Calculations on CuAl2-type AgIn2 with r2SCAN+SOC yield a density of states within about 0.2 eV of the Fermi level of 0.388 states/eV per atom.
With MACE-MPA-0 (machine-learned potential), we obtain for Ba2 Ca1 Nb1 O6 [C2/m, #12] a lowest optical phonon at the zone centre (negative if imaginary) of 23.71 cm⁻¹.
Calculations on C1 N2 Ti6 Zr3 [C2/m, #12] with DFT (PBEsol) yield a density of states within about 0.4 eV of the Fermi level of 0.718 states/eV per atom, a shear modulus (Hill average) of 84.35 GPa, a Young's modulus (Hill average) of 211.6 GPa, a highest zone-centre vibration of the computed cell of 675.7 cm⁻¹, an energy of mixing from ZrTi2N and ZrTi2C in the Cmmm structure of -3.220 meV/atom and a Poisson's ratio (Hill average) of 0.254.
Calculations on sphalerite-type CdTe (uniaxial strain ∥ [110]: -1.6%) with DFT (PBEsol) yield a volume of 34.0 Å³ per atom. When unstrained CdTe (F-43m) is measured, the volume is 34.01 Å³/atom (diffraction).
Calculations on h-BN [P63/mmc, #194] (strained +1.5% in shear between [1-100] and [0001]) with vdW-DF3-opt2 yield an energy relative to the unstrained cell of 0.037 meV/atom and a shear stress of 0.088 GPa.
With hybrid DFT (HSE06), we obtain for LiCa2NSe [P4/mmm] a theoretical band gap of 1.86 eV.
Calculations on Al2 Ge1 Mg1 N4 [I-42m, #121] (+3% (100) biaxial strain, out-of-plane dimension fixed) with AM05 yield an energy relative to the unstrained cell of 23.29 meV/atom and a mean in-plane stress, positive in tension of 10.60 GPa.
With hybrid DFT (HSE06), we obtain for C1 Si6 Sn3 [Imm2, #44] (external pressure of 4 GPa) a volume of 20.7 Å³ per atom.
With DFT (r2SCAN), we obtain for B2 Ba1 Mg1 O5 [C2, #5] (-1% (100) biaxial strain) a volume of 13.0 Å³ per atom.
With hybrid DFT (HSE06), we obtain for PdGe [R-3m] a density of states within about 0.2 eV of the Fermi level of 0.341 states/eV per atom and a mean Fermi velocity of 10.60 10⁵ m/s.
With DFT (LDA), we obtain for Au1 In1 Mg2 [Fm-3m, #225] (remark: without LO-TO splitting) a highest zone-center phonon of 224 cm⁻¹.
Calculations on Al5 W1 [R32, #155] (uniaxial strain ∥ [1-100]: +1.2%) with OFR2 yield a volume of 15.1 Å³ per atom.